Computed values

Mn2RuAl2Ga (I4mm) by DFT-PBEsol → cell volume per atom 13 Å^3/atom
LaRu2Ge2 (I4/mmm) by DFT-HSE06 → cell volume per atom 19 Å^3/atom
MnSiO3 (Pmma), on the lattice of CuSiO3 by B1WC → calculated Eg 2.3 eV
Ba2ZnO3 (Pnma) by r2SCAN+D3(BJ)-ATM → cell volume per atom 17 Å^3/atom [observed: Ba2ZnO3 (C2/c): volume = 17.36 Å³/atom (diffraction)]
K2WOCl5 (I4mm) by v2-sregTM → near-Fermi-level density of states (DOS, window half-width ≈ 0.2 eV) 0.424 states/eV per atom
NaGeO6I (P312) by PBEsol+D3(BJ) → polycrystalline shear modulus in the Voigt-Reuss-Hill approximation 40.21 GPa, VRH Young's modulus 101.8 GPa, second-order elastic constant C11 236.5 GPa, second-order elastic constant C12 104.4 GPa, second-order elastic constant C13 22.14 GPa
CuInTe2 (I-42d) by PET-MAD-S 1.6 (machine-learned potential) (remark: without LO-TO splitting) → highest optical phonon frequency at Γ 173 1/cm
Au3NbTe4 (P-43m), ε_biax = -3% in the (110) plane by DFT-r2SCAN → calculated lowest direct bandgap 1.318 eV
TaRh (P4/mmm) by PET-MAD-S 1.6 (machine-learned potential) → second-order elastic constant C44 71.98 GPa, ν (Hill average) 0.366, aggregate compressional wave velocity VP 4.445 km/s, polycrystalline shear wave velocity 2.041 km/s, Debye temperature (elastic) 274.0 K
TiHg (P4/mmm) by PBEsol+SOC → total magnetic moment per atom 0.3 Bohr magnetons per atom
BaPtZnIn (R3m), uniaxially strained by +1.5% along [0001] by DFT-r2SCAN → unit cell dimension a 4.494 Å, lattice parameter c 18.46 Å, mass density 7.910 g/cm^3, mean nearest-neighbour distance 2.885 Å, minimum distance from Pt to its nearest neighbors 2.595 Å, longest Pt bond length in the first coordination shell 2.825 Å
Ge2PtSe5S (Cm) by DFT-HSE06 → calculated Eg 1.0 eV
Zn2Sn2GeO8 (C2) by DFT-r2SCAN → average high-frequency dielectric constant 3.895, long-wavelength refractive index n∞ averaged over polarisation directions 1.974
CdBiO2I (I4mm) by AM05 → calculated Eg 1.6 eV [observed: CdBiO2I (alloy, I4/mmm): band gap = 2.52 eV (nanostructure, optical absorption edge)]
Pt4AlGa3Ge4 (P-43m), uniaxially strained by -1% along [001] by DFT-PBEsol → calculated Eg 0.0 eV
GeSi2 (C2/m) by DFT-r2SCAN → polycrystalline shear wave velocity 4.388 km/s, Debye temperature (elastic) 523.9 K
ZnSnO3 (zinc tin trioxide) (C2/m) by r2SCAN+rVV10 → calculated lowest direct bandgap 2.139 eV [observed: ZnSnO3 (R-3): band gap = 3.7 eV (powder, optical absorption)]
V2GaN (P63/mmc) by DFT-PBEsol → near-Fermi-level density of states (DOS, window half-width ≈ 0.2 eV) 0.773 states/eV per atom
Be2CdZnSe4 (P3m1) by DD-r2SCANH+SOC → calculated lowest direct bandgap 2.656 eV
Ga4Te3Se (P3m1), at a pressure of 6 GPa by rVV10 (remark: without LO-TO splitting) → highest optical phonon frequency at Γ 302 1/cm
NaLuAs2O7 (C2) by DFT-PBEsol → min. optical phonon freq. at Γ (imag. as negative) 20.03 1/cm, average high-frequency dielectric constant 3.197, long-wavelength refractive index n∞ averaged over polarisation directions 1.788
TiPtSSe3 (Pm), +0.75% biaxial strain in the (100) plane by rVV10 (remark: without LO-TO splitting) → highest optical phonon frequency at Γ 393 1/cm
Ti2CuGe (P4/mmm), +1% biaxial strain in the (001) plane, other dimensions held by optPBE-vdW (remark: doubtful: differences from other cells or methods may come from unequal k-meshes, smearings or other settings) → min. optical phonon freq. at Γ (imag. as negative) 106.2 1/cm
CsZn4BiAs2 (P4/mmm), +2% strain along the [001] axis, no transverse cell relaxation by PBEsol+SOC → near-Fermi-level density of states (DOS, window half-width ≈ 0.2 eV) 0.127 states/eV per atom